DFT results

When Bi$_{2}$Sr$_{3}$S$_{5}$F$_{2}$ (Imm2) is calculated with HSE06, the ΔE$_{f}$ is -1.9 eV/atom.
When Na2SnGeI3Br3 (R3) is calculated with r²SCAN+rVV10, the calculated E$_{gap}$ is 1.9 eV.
When the (0001) surface of Ti2SiC (P63/mmc) is calculated with r2SCAN, the surface formation energy is 2.9 J/m^2.
When Bi2Ti2O7 (Fd-3m) is calculated with a calculation of effective masses (r²SCAN on HSE06's structure, without spin-orbit coupling), the electron density-of-states effective mass is 5.15 m0, the hole density-of-states effective mass is 19.72 m0, the average effective mass of holes is 3.93 m0, the minimum CB to CB+1 separation ΔE$_{min}$ around the CBM is 0.00 eV, the m*$_{e}$ along the lightest axis is 1.86 m0 and the electron effective mass in the heaviest direction is 1.86 m0.
When nickel aluminum silicide (NiAlSi) (Ima2) is calculated with r2SCAN, the volume per atom is 13 A^3/atom.
When tin germanide (Sn$_{17}$Ge$_{6}$) (I-43m) is calculated with r2SCAN, the ΔE$_{f}$ is 0.1 eV/atom.
When calcium zirconium trioxide (CaZrO$_{3}$) (R-3) (temperature: 300) is calculated with r2SCAN, the lattice contribution to the thermal conductivity at room temperature, maximized over direction (Boltzmann equation, r2SCAN functional) is 10.80 W/mK, the direction-averaged phonon thermal conductivity of the isotopically pure crystal at room temperature from the Boltzmann transport equation with r2SCAN is 10.14 W/mK, the four-phonon contribution to the total scattering rate of heat-carrying phonons at room temperature (BTE, r2SCAN) is 3.9 %, the r2SCAN BTE mean free path Λ$_{50}$ at 50% thermal conductivity accumulation at room temperature is 65.3 nm, the r2SCAN phonon thermal conductivity in the a direction at room temperature from Boltzmann transport theory is 10.80 W/mK and the lattice thermal conductivity along the b axis at room temperature (BTE, r2SCAN) is 10.80 W/mK. Measurements on CaZrO3 (Pnma) find a thermal conductivity of 4.6 W/(m K) (commercial dielectric ceramic grade).
We ran r2SCAN on rubidium thallium zinc oxide (Rb$_{3}$TlZn$_{6}$O$_{8}$) (P2$_{1}$) and found that its calculated E$_{gap}$ is 2.5 eV.
When a (0001)-oriented surface of barium beryllium oxide (BaBe$_{3}$O$_{4}$) (P-62c) is calculated with r2SCAN, the surface formation energy is 0.8 J/m^2.
We ran r²SCAN+rVV10 on Cd$_{3}$Hg$_{3}$TlGeAs$_{3}$Se$_{12}$ (R3) and found that its ρ$_{calc}$ is 6.03 g cm⁻³, its energy relative to the most stable decomposition products is 36 meV atom⁻¹ and its cohesion energy is 2.69 eV/atom.
When GaAl(BO3)2 (R-3) (temperature: 300, grain: 20) is calculated with Boltzmann equation in r²SCAN, the orientation-averaged phonon thermal conductivity at room temperature from r²SCAN Boltzmann transport calculations is 20.83 W/mK, the lowest directional κ$_{L}$ at room temperature (r2SCAN, phonon BTE) is 19.68 W/mK, the ratio of largest to smallest principal lattice thermal conductivity at room temperature from the phonon Boltzmann equation at the r²SCAN level is 1.09, the mean ratio of phonon line width to phonon frequency at room temperature (DFT-BTE, r2SCAN) is 0.82 %, the Wigner coherence term as a fraction of the total lattice thermal conductivity at room temperature (r2SCAN, Boltzmann transport) is 1.65 % and the direction-averaged κ$_{L}$ (r2SCAN, 300 K, 20 nm grains) is 7.6 W/mK.
We ran phonons at Γ and the response to a field (r²SCAN+rVV10) on α-ZrNI (Pmmn) (temperature: 900, bands: hse06, carriers: electrons, doping: 18) and found that its static relative permittivity supplied to AMSET is 15.6 and its ħω_po is 60 meV.
We ran a fit to the RPA's screening (on r²SCAN's bands) on Be$_{3}$TeSe$_{2}$ (Cc) and found that its inverse screening length is 1.25 Å⁻¹.
We ran r²SCAN+rVV10 on intermetallic Cs$_{2}$BaIr (0 3 1) (Cmcm) and found that its electron work function is 2.1 eV.
We ran r2SCAN on intermetallic TiPt$_{5}$Zn$_{2}$ (P4/mmm) and found that its volume per atom is 15 A^3/atom.
We ran r²SCAN+rVV10 on α-krypton(II) fluoride (I4/mmm) and found that its magnetic moment per atom is 0.0 Bohr magnetons per atom.
When ordered Hg$_{0.5}$Zn$_{0.5}$BeS$_{2}$ (I-42m) is calculated with r2SCAN, the ΔE$_{f}$ is -0.8 eV/atom.
We ran r²SCAN+U on perovskite calcium ferrate(IV) (Pnma) and found that its site magnetic moment (max.) is 3.48 μ_B, its μ$_{0M}$ is 0.87 T, its Fermi-level spin polarization magnitude is 100 % and its FM stabilisation energy against the most favourable competing order is 15 meV per magnetic atom. Experiment gives it an ordered moment of 3.5 μB (for Fe, the larger of two Fe moments, in a spiral model, at 15 K, by neutron diffraction, on a powder).
When MgGe$_{2}$Te$_{2}$ (P-3m1) is calculated with r²SCAN+rVV10, the magnetic moment per atom is 0.0 Bohr magnetons per atom.
We ran PBEsol on BaCuGe (P63/mmc) and found that its magnetic moment per atom is 0.0 Bohr magnetons per atom.
When Y5Ga2Pb13 (Pm) (no spin) is calculated with r2SCAN, the ΔE$_{f}$ is -0.4 eV/atom.
When AgHgZn (I4mm) is calculated with r²SCAN+rVV10, the bulk modulus B$_{0}$ is 89 GPa.
We ran LDA on intermetallic Sc$_{2}$Os$_{3}$Al (P6$_{3}$/mmc) and found that its magnetic moment per atom is 0.0 Bohr magnetons per atom.
We ran r²SCAN+U on mullite-type Fe$_{4}$Bi$_{2}$O$_{9}$ and found that its bulk modulus B$_{0}$ is 89 GPa. Measurements on Fe4Bi2O9 (Pbam) find a bulk modulus of 74 GPa (X-ray diffraction in a diamond anvil cell).
When BeBa$_{3}$Te$_{2}$S$_{3}$ (P6$_{3}$/mcm) is calculated with r²SCAN+rVV10, the volume per atom is 30 A^3/atom.
When calcium cadmium fluoride (CaCdF$_{4}$) (I4$_{1}$/amd) is calculated with r2SCAN, the magnetic moment per atom is 0.0 Bohr magnetons per atom.
When actinium titanium oxide (AcTiO$_{3}$) (I4/mcm) is calculated with r2SCAN, the ΔE$_{f}$ is -3.5 eV/atom.
We ran r²SCAN+rVV10 on Hf$_{3}$TeS$_{5}$ (2-1-13) (P31m) and found that its surface formation energy is 0.5 J/m^2.
We ran HSE06 on CdAg$_{2}$GeS$_{4}$ (I-42m) and found that its calculated E$_{gap}$ is 1.6 eV. As measured, CdAg2GeS4 (orthorhombic) has a band gap of 2.32 eV.
We ran HSE06 on sodium niobium oxide (NaNbO$_{2}$) (P6$_{3}$/mmc) and found that its total (electronic + ionic) dielectric constant is 10.
When zirconium nickel aluminum silicide (ZrNi$_{2}$Al$_{4}$Si) (I4/mmm) is calculated with r²SCAN+rVV10, the bulk modulus B$_{0}$ is 137 GPa.
We ran PBEsol on Dy3Mg13 (Pm-3m) and found that its G-modulus is 21 GPa and its E is 55 GPa.